DFT results

[MACE-MPA-0+D3(BJ) (machine-learned potential)] YAlO3 (R32), -1% uniaxial strain along [0001]: cell volume per atom = 11.5 Å^3/atom [experiment: unstrained YAlO3 (P63/mmc): volume 12.34 Å³/atom (diffraction)]